Simulation summary

Crystal  Symmetry  System  Theory  Remark  Result  measured
nickel monoboride  #141  -  HSE06 hybrid DFT  doubtful: it includes the strain energy of another functional's geometry  energy relative to the Cmcm structure 32.35 meV/atom  -
Zn3Sn  #166  -  HSE06 hybrid DFT  doubtful: it includes the strain energy of another functional's geometry  energy of formation 0.2 eV per atom  -
magnesium metasilicate ilmenite  -  +1.5% uniaxial strain along [0001]  DFT (PBEsol)  -  volume 9 Å³ per atom  unstrained MgSiO3 (R-3): volume = 8.75 Å³/atom (diffraction)
CuTiSn  #186  -  r2SCAN meta-GGA  -  lattice constant a 4.369 Å; lattice constant c 6.090 Å; density 7.590 g/cm³; mean distance to the nearest neighbour 2.631 Å  a = 4.397, c = 6.017 Å (powder)